| Formula | Symmetry | Case | Theory | Remark | Result | measured |
|---|---|---|---|---|---|---|
| NbWMo | P3m1 | at 2 GPa | DFT (PBE) | - | density of states within about 0.2 eV of the Fermi level 0.486 states/eV per atom; mean Fermi velocity 7.866 10⁵ m/s | - |
| rutile niobium(IV) oxide | #136 | - | DFT (PBE) | - | density of states within about 0.2 eV of the Fermi level 0.517 states/eV per atom | - |
| TaNbMo2P4 | Amm2 | +3% biaxial strain in the (001) plane | r2SCAN meta-GGA | - | density of states within about 0.2 eV of the Fermi level 0.495 states/eV per atom; energy relative to the unstrained cell 35.11 meV/atom; mean in-plane stress, positive in tension 11.91 GPa | - |
| ScAlO3 | R3c | - | MACE-MPA-0 (machine-learned potential) | - | lowest optical phonon at the zone centre (negative if imaginary) 224.9 cm⁻¹ | - |
| Fe₂Co | #139 | - | DFT (PBEsol) | not the ground state | magnetic moment 1.66 μB per atom | - |
| MnFe₂Pt₄Pd₅ | #47 | - | SevenNet-l3i5 (machine-learned potential) | - | lowest optical phonon at the zone centre (negative if imaginary) 61.64 cm⁻¹ | - |
| Co₃Fe | #221 | - | PET-OMat-S (machine-learned potential) | without LO-TO splitting | highest zone-center phonon 284 cm⁻¹ | - |
| YInN2 | P21/m | +3% biaxial strain in the (010) plane | DFT (PBEsol) | - | energy relative to the unstrained cell 21.92 meV/atom; mean in-plane stress, positive in tension 8.166 GPa | - |
| Pt₂NCl | #115 | (001) plane strained biaxially by +1.6% | LAK | - | energy relative to the unstrained cell 3.549 meV/atom; mean in-plane stress, positive in tension 2.241 GPa | - |
| Mg₂Cd₄Se₃Te₃ | #156 | uniaxial [112̄0] strain of -2.4%, laterally clamped | DFT (PBEsol) | - | mean distance to the nearest neighbour 2.638 Å; shortest distance from Te to its first shell of neighbours 2.725 Å; longest distance from Te to its first shell of neighbours 2.788 Å | - |
| CoPt | #44 | - | DFT (PBEsol) | - | volume 12.9 Å³ per atom | CoPt (P4/mmm): volume 13.34 Å³/atom (diffraction) |
| CdHgAsCl | #156 | under 0.5 GPa pressure | DFT (PBEsol) | - | density of states within about 0.2 eV of the Fermi level 0.172 states/eV per atom | - |
| HfWAlC | #187 | - | PET-OMat-S (machine-learned potential) | - | formation energy -0.42 eV per atom | - |
| TiSn₂S₆ | - | 2D sheet, in-plane εxx = εyy = +2.25% | DFT (PBE) | - | computed smallest direct gap 0.958 eV | - |
| ScSn₂BiO₆ | #38 | - | SevenNet-0 (machine-learned potential) | - | formation energy -1.64 eV per atom | - |
| Al₂Cu | #139 | under 9 GPa pressure | EAM (force field) | - | volume 12.8 Å³ per atom | Al2Cu (I4/mcm) at ambient pressure: volume 14.96 Å³/atom (diffraction) |
| LiNbO₃ (LN) | #38 | - | DFT (PBEsol) | - | density 4.003 g/cm³; mean distance to the nearest neighbour 1.875 Å; lattice constant a 3.857 Å; lattice constant b 5.482 Å; lattice constant c 5.801 Å; mean distance from the Li site to its 12 nearest neighbours 2.781 Å | LiNbO3 (trigonal 3m, R3c): density 4.64 g/cm³ (single crystal) |
| Rb₂NaMnF₆ | #139 | - | PBE+U | - | magnetic moment 0.40 μB per atom | - |
| SnPbSi₆ | #160 | - | PW91 | doubtful | elastic constant C44 33.93 GPa; Poisson's ratio (Hill average) 0.247; longitudinal speed of sound in a polycrystal 5.289 km/s; transverse speed of sound in a polycrystal 3.065 km/s; elastic Debye temperature 348.9 K | - |
| TiZr₂TaSe₈ | #12 | - | RPBE | - | computed band gap 0.00 eV | - |
| YScGa2N4 | Cm | - | DFT (PBEsol) | doubtful: it includes the strain energy of another functional's geometry | formation energy -0.97 eV per atom | - |
| AlGa₂N₃ | #119 | - | r2SCAN meta-GGA | - | electron effective mass 0.23 electron masses | - |
| ZrVSi₂ | #47 | - | PET-MAD-S 1.6 (machine-learned potential) | - | lowest optical phonon at the zone centre (negative if imaginary) -149.1 cm⁻¹ | - |
| rhombohedral germanium monotelluride | - | (0001) plane strained biaxially by -0.8% | WC | - | computed smallest direct gap 0.509 eV | - |